DFT results

## Pb3Bi in Pm-3m
r2SCAN results
crystallographic density Dx: 10.95 g cm⁻³
ΔE vs. competing phases: 30 meV per atom
cohesive energy (E_coh): 2.65 eV atom⁻¹
D(EF): 0.52 per eV per atom

## LiFePO4 in Pnma
r2SCAN results
magnetic moment per atom: 0.00 μB per atom
experimental value: saturation moment per atom 0.6286 μB (orthorhombic olivine, single crystal, in a saturating field, 5 K, pulsed-field magnetization)

## beta-Ga2O3
r2SCAN results
effective electron mass mn* in the direction of lowest mass: 0.26 m_e
largest principal value of the conduction-band effective mass tensor: 0.27 m_e
electron DOS mass: 0.26 m_e
vertical energy gap from the conduction band edge to the next band up: 3.38 eV
smallest splitting between the lowest and next conduction bands near the conduction band minimum: 3.26 eV
hole effective mass in the lightest direction: 2.41 m_e
experimental value: electron mass 0.28 m_e (β, isotropic average, n-type, optical Hall effect)

## wurtzite ZnO in P63mc
r2SCAN results
volume: 11.8 Å3/atom
experimental value: volume 11.90 Å³/atom (293 K, diffraction)